Calculated properties

formula & space group & system & functional & result & lab value \\
\hline
monoclinic Cu$_6$Sn$_5$ & C2/c, No. 15 & (001) biaxial strain, ε = -3% & r²SCAN & lattice parameter along the a axis 10.67 Å; b-axis lattice constant 7.063 Å; lattice constant c 10.12 Å; ρ$_{calc}$ 8.578 g/cm^3; mean nearest-neighbour distance 2.553 Å; shortest Cu–neighbor distance in the first coordination shell 2.468 Å & Cu6Sn5 (C2/c): a = 11.022, b = 7.282, c = 9.827 Å (on the paper's own axes); unstrained Cu6Sn5 (η, P63/mmc): density 8.28 g/cm³ (298 K) \\
Sn2GeSi & R3m & at 1 GPa & GGA-PBEsol & lattice parameter along the a axis 4.255 Å; lattice constant c 20.82 Å; ρ$_{calc}$ 5.160 g/cm^3; mean nearest-neighbour distance 2.497 Å; shortest Si–neighbor distance in the first coordination shell 2.387 Å; d$_{max}$ from Si to its first coordination shell 2.597 Å & - \\
Mn4Al11 & P-1 & +2.4% biaxial strain in the (100) plane & GGA-PBE & lattice parameter along the a axis 4.971 Å; b-axis lattice constant 5.166 Å; lattice constant c 8.979 Å; ρ$_{calc}$ 3.935 g/cm^3; mean nearest-neighbour distance 2.473 Å; shortest Al–neighbor distance in the first coordination shell 2.385 Å & Mn4Al11 (P-1): a = 5.088, b = 8.844, c = 5.056 Å (single crystal, 295 K, single-crystal XRD, on the paper's own axes) \\
orthorhombic TiNb$_3$O$_8$ & Immm, No. 71 & at 8 GPa & r²SCAN & lattice parameter along the a axis 5.883 Å; b-axis lattice constant 6.656 Å; lattice constant c 6.809 Å; ρ$_{calc}$ 5.662 g/cm^3; mean nearest-neighbour distance 1.955 Å; shortest Nb–neighbor distance in the first coordination shell 1.976 Å & - \\
tetragonal Mg$_2$ZnCdO$_4$ & P$\bar{4}$m2, No. 115 & - & GGA-PBEsol & lattice parameter along the a axis 3.320 Å; lattice constant c 9.328 Å; ρ$_{calc}$ 4.691 g/cm^3; mean nearest-neighbour distance 2.004 Å; shortest O–neighbor distance in the first coordination shell 1.976 Å; d$_{max}$ from O to its first coordination shell 2.189 Å & - \\
TiSiC2 & P3m1 & - & GGA-PBEsol & lattice parameter along the a axis 3.183 Å; lattice constant c 21.19 Å; ρ$_{calc}$ 3.570 g/cm^3; mean nearest-neighbour distance 1.931 Å & - \\
monoclinic Zr$_4$PtZn & C2/m, No. 12 & +2% uniaxial deformation along [100] & GGA-PBEsol & lattice parameter along the a axis 11.54 Å; b-axis lattice constant 3.282 Å; lattice constant c 6.480 Å; ρ$_{calc}$ 8.808 g/cm^3; mean nearest-neighbour distance 2.875 Å; shortest Zr–neighbor distance in the first coordination shell 2.864 Å & - \\
orthorhombic Sr$_2$SnZrO$_6$ & Amm2, No. 38 & at 8 GPa & GGA-PBE & lattice parameter along the a axis 8.113 Å; b-axis lattice constant 5.781 Å; lattice constant c 5.781 Å; ρ$_{calc}$ 5.893 g/cm^3; mean nearest-neighbour distance 2.194 Å; shortest Sr–neighbor distance in the first coordination shell 2.855 Å & - \\
monoclinic In$_3$GaN$_4$ & Pm, No. 6 & +1.6% uniaxial deformation along [010] & GGA-PBEsol & lattice parameter along the a axis 5.568 Å; b-axis lattice constant 3.495 Å; lattice constant c 5.954 Å; ρ$_{calc}$ 6.739 g/cm^3; mean nearest-neighbour distance 2.053 Å; shortest In–neighbor distance in the first coordination shell 2.126 Å & - \\
Ni4GeSi & Pmn21 & - & GGA-PBEsol & lattice parameter along the a axis 3.744 Å; b-axis lattice constant 4.996 Å; lattice constant c 7.091 Å; ρ$_{calc}$ 8.401 g/cm^3; mean nearest-neighbour distance 2.326 Å; shortest Ge–neighbor distance in the first coordination shell 2.328 Å & - \\
TiNiGe2Si2 & C2 & - & GGA-PBEsol & lattice parameter along the a axis 4.837 Å; b-axis lattice constant 8.049 Å; lattice constant c 4.963 Å; ρ$_{calc}$ 6.049 g/cm^3; mean nearest-neighbour distance 2.560 Å; β angle of the conventional unit cell 118.9 degrees & - \\
orthorhombic nickel monogermanide & - & (001) biaxial strain, ε = -2.4% & GGA-PBEsol & lattice parameter along the a axis 5.171 Å; b-axis lattice constant 3.376 Å; lattice constant c 5.908 Å; ρ$_{calc}$ 8.457 g/cm^3; mean nearest-neighbour distance 2.311 Å; shortest Ni–neighbor distance in the first coordination shell 2.311 Å & NiGe (Pnma): a = 5.381, b = 3.428, c = 5.811 Å (diffraction, on the paper's own axes) \\
Pt₁₀HgPbSi₂ & Pmmm & - & GGA-PBEsol & lattice parameter along the a axis 3.956 Å; b-axis lattice constant 7.161 Å; lattice constant c 7.909 Å; ρ$_{calc}$ 17.90 g/cm^3; mean nearest-neighbour distance 2.541 Å; shortest Pt–neighbor distance in the first coordination shell 2.436 Å & - \\
tetragonal Rb$_2$PbCdCl$_6$ & P4/mmm, No. 123 & at 4.5 GPa & GGA-PBEsol & lattice parameter along the a axis 5.236 Å; lattice constant c 10.25 Å; ρ$_{calc}$ 4.156 g/cm^3; mean nearest-neighbour distance 2.746 Å; shortest Cl–neighbor distance in the first coordination shell 2.431 Å; d$_{max}$ from Cl to its first coordination shell 2.618 Å & - \\
Ga3BP4 & R3m & - & GGA-PBE & lattice parameter along the a axis 3.732 Å; lattice constant c 36.86 Å; ρ$_{calc}$ 3.853 g/cm^3; mean nearest-neighbour distance 2.223 Å & - \\
InGa2As2Sb & P3m1 & -2.4% uniaxial strain along [1-100] & GGA-PBEsol & lattice parameter along the a axis 4.135 Å; lattice constant c 10.47 Å; ρ$_{calc}$ 5.542 g/cm^3; mean nearest-neighbour distance 2.533 Å; shortest Ga–neighbor distance in the first coordination shell 2.466 Å; d$_{max}$ from Ga to its first coordination shell 2.647 Å & - \\
tetragonal SrCaZr$_2$O$_6$ & P4/mmm, No. 123 & - & GGA-PBEsol & lattice parameter along the a axis 4.114 Å; lattice constant c 8.227 Å; ρ$_{calc}$ 4.843 g/cm^3; mean nearest-neighbour distance 2.222 Å & - \\
HfTi2VO8 & Pm & - & r²SCAN & lattice parameter along the a axis 4.614 Å; b-axis lattice constant 3.044 Å; lattice constant c 9.240 Å; ρ$_{calc}$ 5.798 g/cm^3; mean nearest-neighbour distance 1.917 Å; β angle of the conventional unit cell 90.07 degrees & - \\
Fe2NiB3 & Cmcm & -1.5% biaxial strain in the (001) plane & GGA-PBE & lattice parameter along the a axis 2.823 Å; b-axis lattice constant 7.201 Å; lattice constant c 9.237 Å; ρ$_{calc}$ 7.176 g/cm^3; mean nearest-neighbour distance 1.953 Å; shortest B–neighbor distance in the first coordination shell 1.813 Å & - \\
HfZr2Ti3N6 & P3m1 & -0.5% biaxial strain in the (11-20) plane & GGA-PBE & lattice parameter along the a axis 3.125 Å; lattice constant c 15.19 Å; ρ$_{calc}$ 7.578 g/cm^3; mean nearest-neighbour distance 2.180 Å; shortest Hf–neighbor distance in the first coordination shell 2.216 Å; d$_{max}$ from Hf to its first coordination shell 2.224 Å & - \\
tetragonal Ba$_2$ZrNbO$_6$ & P4/mmm, No. 123 & - & GGA-PBE & lattice parameter along the a axis 4.172 Å; lattice constant c 8.362 Å; ρ$_{calc}$ 6.329 g/cm^3; mean nearest-neighbour distance 2.243 Å; shortest O–neighbor distance in the first coordination shell 2.041 Å; d$_{max}$ from O to its first coordination shell 2.140 Å & - \\
monoclinic Ga$_2$Al$_2$N$_3$As & Pm, No. 6 & -2% uniaxial deformation along [100] & GGA-PBEsol & lattice parameter along the a axis 5.368 Å; b-axis lattice constant 3.356 Å; lattice constant c 5.871 Å; ρ$_{calc}$ 4.873 g/cm^3; mean nearest-neighbour distance 1.968 Å; shortest Al–neighbor distance in the first coordination shell 1.841 Å & - \\
WCr3O12 & Pm & +1.5% biaxial strain in the (001) plane & rVV10 & lattice parameter along the a axis 4.176 Å; b-axis lattice constant 3.577 Å; lattice constant c 13.15 Å; ρ$_{calc}$ 4.496 g/cm^3; mean nearest-neighbour distance 1.693 Å; shortest W–neighbor distance in the first coordination shell 1.719 Å & - \\
orthorhombic Nb$_2$CSi & Pmmn, No. 59 & - & r²SCAN & lattice parameter along the a axis 3.129 Å; b-axis lattice constant 4.806 Å; lattice constant c 7.574 Å; ρ$_{calc}$ 6.587 g/cm^3; mean nearest-neighbour distance 2.247 Å; shortest C–neighbor distance in the first coordination shell 2.122 Å & - \\
monoclinic CoPdNi$_2$ & C2/m, No. 12 & -1% uniaxial deformation along [100] & GGA-PBE & lattice parameter along the a axis 8.393 Å; b-axis lattice constant 2.604 Å; lattice constant c 4.497 Å; ρ$_{calc}$ 9.708 g/cm^3; mean nearest-neighbour distance 2.507 Å; shortest Co–neighbor distance in the first coordination shell 2.505 Å & - \\
triclinic La$_4$LuSc$_3$O$_{12}$ & P$\bar{1}$, No. 2 & +1% uniaxial deformation along [001] & r²SCAN & lattice parameter along the a axis 5.700 Å; b-axis lattice constant 5.850 Å; lattice constant c 8.264 Å; ρ$_{calc}$ 6.372 g/cm^3; mean nearest-neighbour distance 2.170 Å; shortest La–neighbor distance in the first coordination shell 2.375 Å & - \\
hexagonal close-packed osmium & - & (0001) biaxial strain, ε = +1.5% & GGA-PBEsol & lattice parameter along the a axis 2.771 Å; lattice constant c 4.275 Å; ρ$_{calc}$ 22.23 g/cm^3; mean nearest-neighbour distance 2.670 Å; shortest Os–neighbor distance in the first coordination shell 2.670 Å; d$_{max}$ from Os to its first coordination shell 2.771 Å & unstrained Os (hexagonal, P63/mmc): a = 2.73 Å, density 22.57 g/cm³ (298 K) \\
rhombohedral RuPt$_2$NiSi$_2$ & R$\bar{3}$m, No. 166 & at 5 GPa & DFT-LDA & lattice parameter along the a axis 3.225 Å; lattice constant c 27.78 Å; ρ$_{calc}$ 12.07 g/cm^3; mean nearest-neighbour distance 2.356 Å; shortest Ni–neighbor distance in the first coordination shell 2.270 Å; d$_{max}$ from Ni to its first coordination shell 2.270 Å & - \\
wurtzite cadmium(II) telluride & - & (11$\bar{2}$0) biaxial strain, ε = -2% & GGA-PBEsol & lattice parameter along the a axis 4.543 Å; lattice constant c 7.369 Å; ρ$_{calc}$ 5.929 g/cm^3; mean nearest-neighbour distance 2.788 Å; shortest Te–neighbor distance in the first coordination shell 2.788 Å; d$_{max}$ from Te to its first coordination shell 2.803 Å & unstrained CdTe (P63mc): a = 4.57, c = 7.47 Å; unstrained CdTe (wurtzite, P63mc): density 5.9 g/cm³ (300 K) \\
rhombohedral CdCoO$_2$ & R$\bar{3}$m, No. 166 & - & GGA-PBEsol & lattice parameter along the a axis 3.065 Å; lattice constant c 16.10 Å; ρ$_{calc}$ 7.732 g/cm^3; mean nearest-neighbour distance 2.171 Å; shortest O–neighbor distance in the first coordination shell 2.117 Å; d$_{max}$ from O to its first coordination shell 2.334 Å & - \\
tetragonal Pb$_5$S$_3$Te$_2$ & I4/mmm, No. 139 & (110) biaxial strain, ε = +1.5% & DFT-LDA & lattice parameter along the a axis 4.345 Å; lattice constant c 30.70 Å; ρ$_{calc}$ 7.949 g/cm^3; mean nearest-neighbour distance 2.953 Å; shortest Te–neighbor distance in the first coordination shell 3.059 Å; d$_{max}$ from Te to its first coordination shell 3.326 Å & - \\
In2PSb & Cm & -1.5% biaxial strain in the (001) plane & DFT-LDA & lattice parameter along the a axis 6.101 Å; b-axis lattice constant 5.444 Å; lattice constant c 6.253 Å; ρ$_{calc}$ 6.971 g/cm^3; mean nearest-neighbour distance 2.658 Å; shortest P–neighbor distance in the first coordination shell 2.632 Å & - \\